Q: What does PBEsol give for tetragonal barium tritelluride (P-421m)?
A: The crystal density is 6.549 g/cm³, the mean nearest-neighbour distance is 3.137 angstrom, the lattice parameter along the a axis is 7.883 angstrom and the lattice parameter c is 4.245 angstrom.
As measured, it has a = 7.915, c = 4.43 Å.

Task: estimate the PBEsol result for hexagonal trilithium phosphide (P63/mmc).
Answer: crystal density 1.503 g/cm³ and first-shell Li bond distance (max.) 2.733 angstrom
Measurements on it find a density of 1.43 g/cm³ (Na3As type, 298 K).

Q: What does PBEsol give for ilmenite CdSnO3 (R-3)?
A: The crystal density is 7.097 g/cm³, the mean nearest-neighbour distance is 2.095 angstrom, the lattice parameter along the a axis is 5.493 angstrom, the lattice parameter c is 14.99 angstrom and the average distance from the Sn site to its 6 nearest neighbors is 2.092 angstrom.
Experimentally, CdSnO3 (R-3) has a = 5.453, c = 14.96 Å (ilmenite, 298 K). Experimentally, CdSnO3 (perovskite type, Pnma) has a density of 7.615 g/cm³ (X-ray cell volume).

Task: estimate the PBEsol result for rhombohedral C2MoTiV (R3m).
Answer: crystal density 6.671 g/cm³, mean nearest-neighbour distance 2.073 angstrom, lattice parameter along the a axis 2.995 angstrom, lattice parameter c 21.04 angstrom and average distance from the Mo site to its 3 nearest neighbors 2.057 angstrom

Task: estimate the PBEsol result for CaCl2-type CaBr2 (Pnnm).
Answer: crystal density 3.466 g/cm³, mean nearest-neighbour distance 2.870 angstrom, lattice parameter along the a axis 6.502 angstrom, lattice constant b 6.851 angstrom, lattice parameter c 4.300 angstrom and average distance from the Br site to its 3 nearest neighbors 2.877 angstrom
Measurements on it find a density of 3.353 g/cm³ (orthorhombic, 298 K) and a = 6.584, b = 6.871, c = 4.342 Å (diffraction, on the paper's own axes).

Task: estimate the PBEsol result for cubic C2InSc6Sn (Fm-3m).
Answer: crystal density 4.825 g/cm³, mean nearest-neighbour distance 2.433 angstrom, lattice parameter along the a axis 8.987 angstrom, average distance d_avg from In to the 12 nearest atoms 3.178 angstrom and average distance d_avg from Sn to the 12 nearest atoms 3.178 angstrom

Task: estimate the PBEsol result for half-Heusler TaCoSn (F-43m).
Answer: crystal density 11.65 g/cm³, mean nearest-neighbour distance 2.551 angstrom, lattice parameter along the a axis 5.890 angstrom and average distance from the Ta site to its 4 nearest neighbors 2.551 angstrom
In the lab, it shows a = 5.94 Å.

Task: estimate the PBEsol result for cubic Ir2La (Fd-3m).
Answer: crystal density 15.60 g/cm³, mean nearest-neighbour distance 2.856 angstrom, lattice parameter along the a axis 7.638 angstrom and average distance from the La site to its 16 nearest neighbors 3.202 angstrom
Experimentally, it has a = 7.688 Å (C15 Cu2Mg type).

Task: estimate the PBEsol result for K4IF3 (Pm-3m).
Answer: crystal density 2.512 g/cm³, mean nearest-neighbour distance 3.041 angstrom, lattice parameter along the a axis 6.082 angstrom, average distance d_avg from I to the 6 nearest atoms 3.041 angstrom and average distance d_avg from F to the 6 nearest atoms 3.041 angstrom

Task: estimate the PBEsol result for tetragonal LaPbSn2 (P4/mmm).
Answer: crystal density 8.827 g/cm³, mean nearest-neighbour distance 3.383 angstrom, lattice parameter along the a axis 4.797 angstrom, lattice parameter c 4.770 angstrom, average distance d_avg from Pb to the 12 nearest atoms 3.386 angstrom and average distance d_avg from Sn to the 12 nearest atoms 3.386 angstrom

Task: estimate the PBEsol result for trigonal Ag2AuSb (P-3m1).
Answer: crystal density 11.55 g/cm³, mean nearest-neighbour distance 2.851 angstrom, lattice parameter along the a axis 3.128 angstrom, lattice parameter c 9.068 angstrom and average distance from the Sb site to its 12 nearest neighbors 3.062 angstrom

Task: estimate the PBEsol result for zinc monoselenide (+1% (001) biaxial strain).
Answer: crystal density 5.330 g/cm³, mean nearest-neighbour distance 2.445 angstrom, distance from zinc to the closest atom in its first coordination shell 2.445 angstrom, first-shell Zn bond distance (max.) 2.445 angstrom and strain component in the direction normal to (001) -1.187 %
When unstrained ZnSe (zincblende, F-43m) is measured, the density is 5.262 g/cm³.